orthorhombic perovskite CaHfO₃, (100) biaxial strain, ε = +1.5%; DFT (LDA); lattice parameter along the a axis: 5.603 Å; lattice parameter b: 7.967 Å; lattice constant c: 5.555 Å; ρ: 7.140 g/cm3; mean nearest-neighbour distance: 2.117 Å; shortest bond length from Hf to its first coordination sphere: 2.058 Å; vs observed: CaHfO3 (Pnma): a = 5.733, b = 7.98, c = 5.57 Å (powder, X-ray diffraction, on the paper's own axes)
cubic La₂MnTiS₆ (space group Fm3̄m); DFT (PBEsol); ΔHf: -1.5 eV atom⁻¹
δ-TiH₂ (space group Fm3̄m); DFT (PBEsol) (remark: without LO-TO splitting); highest Γ-point phonon frequency: 1312 cm^-1
monoclinic ordered NiGe₀.₂₅Si₀.₇₅ (space group Pm), +1.5% strain applied along the [100] axis; GFN1-xTB (tight binding) (remark: doubtful: it relaxed to a cell whose proportions differ from the given one's by over 8%); mean atomic volume: 14 Å^3/atom
monoclinic GaAl₂Sb₃ (space group Cc); r²SCAN0; computed energy gap: 2.4 eV
Cr2MoCN2 (space group Amm2), at 2 GPa; DFT (PBEsol); mean atomic volume: 9 Å^3/atom
cubic NbNiCu₂ (space group F4̄3m); DFT (r2SCAN); DOS near EF (about ±0.2 eV): 0.876 states/eV per atom; average band velocity magnitude at EF: 2.670 10⁵ m/s
monoclinic Pb₆SSe₂Te₃ (space group C2/m), (001)-plane biaxial strain: +3.6%, cell clamped out of plane; DFT (PBEsol); average electron effective mass: 0.12 m_0
CaCdGeP2 (space group P63mc); DFT (PBE) (remark: without LO-TO splitting); highest Γ-point phonon frequency: 293 cm^-1
rhombohedral ZnSiO₃ (space group R32), (0001)-plane biaxial strain: +2%, cell clamped out of plane; MACE-MPA-0 (machine-learned potential); total energy per atom referenced to zero strain: 10.96 meV/atom; average of the two in-plane principal stresses (tension taken as positive): 9.061 GPa
rhombohedral YAlO₃ (space group R3̄c), (0001) biaxial strain, ε = +2.25%; DFT (r2SCAN) (remark: without LO-TO splitting); highest Γ-point phonon frequency: 741 cm^-1
rhombohedral ordered Ga₀.₅Al₀.₅P₀.₂₅Sb₀.₇₅ (space group R3m); DFT (PBE); mean atomic volume: 28 Å^3/atom
cubic HgF₂ (space group Fm3̄m); DFT (PBE) (remark: without LO-TO splitting); highest Γ-point phonon frequency: 222 cm^-1
tetragonal RuCuAl (space group I4mm); PET-OMat-S (machine-learned potential); bulk elastic modulus: 162 GPa
TaNbCN (space group Cm), at 1.5 GPa; DFT (PBE); mean atomic volume: 11 Å^3/atom
monoclinic Cr₇MoN₈ (space group Cm), (001) biaxial strain, ε = +1.5%; LAK (remark: doubtful); DOS near EF (about ±0.4 eV): 0.534 states/eV per atom
tetragonal ZrVC₂ (space group P4/mmm); DFT (r2SCAN); computed energy gap: 0.0 eV
InSe, free-standing 2D crystal, in-plane εxx = εyy = +2%; DFT (r2SCAN); total energy per atom referenced to zero strain: 4.763 meV/atom; avg. in-plane σ2D (tension > 0): 0.673 N/m
Nowotny–Juza LiMgAs, -0.75% strain applied along the [001] axis; DFT (PBE); ρ: 2.967 g/cm3; mean nearest-neighbour distance: 2.682 Å; shortest bond length from Li to its first coordination sphere: 2.682 Å; first-shell Li bond distance (max.): 2.682 Å; avg. transverse strain εT: 0.151 %
rhombohedral ordered Cd₀.₂₅Hg₀.₂₅Zn₀.₅Te (space group R3m), (0001) biaxial strain, ε = +0.75%; DFT (PBEsol); lattice strain perpendicular to the (0001) planes: -0.542 %
tetragonal TiSi₂ (space group I4/mmm); DFT (PBEsol); DOS near EF (about ±0.2 eV): 0.782 states/eV per atom; average band velocity magnitude at EF: 4.270 10⁵ m/s; free-carrier plasma energy averaged over all directions: 5.952 eV; ωp (basal plane): 6.158 eV; c-axis Drude plasma frequency: 5.519 eV; directionally averaged resistivity–mean free path product: 7.286 10⁻¹⁶ Ω m²; vs observed: TiSi2 (Fddd): plasma energy 4.2 eV (optical)
hexagonal TiCo₆Ge₆ (space group P6/mmm), (112̄0) biaxial strain, ε = -1%; DFT (PBE); DOS near EF (about ±0.4 eV): 0.825 states/eV per atom; total energy per atom referenced to zero strain: 2.781 meV/atom; average of the two in-plane principal stresses (tension taken as positive): -3.784 GPa
BeZnO2 (space group P3m1), +1.5% biaxial strain in the (0001) plane, other dimensions held; DFT (PBE); total energy per atom referenced to zero strain: 3.704 meV/atom; average of the two in-plane principal stresses (tension taken as positive): 4.355 GPa
PbCdSe2 (space group Cm); DFT (PBEsol); mean atomic volume: 31 Å^3/atom
cubic BaSrHfPbO₆ (space group F4̄3m), fixed BaSrHfTiO₆ cell; DFT (PBE); computed energy gap: 3.7 eV
orthorhombic AgCo₂Ni (space group Pmm2), fixed RhCo₂Ni cell; DFT (PBE); mean nearest-neighbour distance: 2.473 Å; mean Ag-site bond distance (CN = 12): 2.584 Å
rhombohedral NiGa₂O₄ (space group R3m), +1.5% strain applied along the [0001] axis; DFT (PBE); net spin moment: 0.0 Bohr magnetons per atom
tetragonal ordered Hf₀.₆Zr₀.₄O₂ (space group I4/mmm), (001) biaxial strain, ε = -1.5%; DFT (r2SCAN); lattice strain perpendicular to the (001) planes: 0.565 %
orthorhombic HCoSe₂ (space group Cmcm); PET-OMat-S (machine-learned potential); frequency of the lowest Γ-point optical mode (negative values denote imaginary frequencies): -557.1 cm^-1
orthorhombic Ti₂TaRu₃Ge₃ (space group Amm2); PET-OMat-S (machine-learned potential); frequency of the lowest Γ-point optical mode (negative values denote imaginary frequencies): -32.13 cm^-1
rutile SnO₂, -1.5% strain applied along the [100] axis; DFT (r2SCAN); computed smallest direct gap: 1.772 eV; vs observed: unstrained SnO2 (P42/mnm): band gap 3.59 eV
hexagonal Ac₃Si (space group P6₃/mmc); DFT (r2SCAN); ΔHf: -0.1 eV atom⁻¹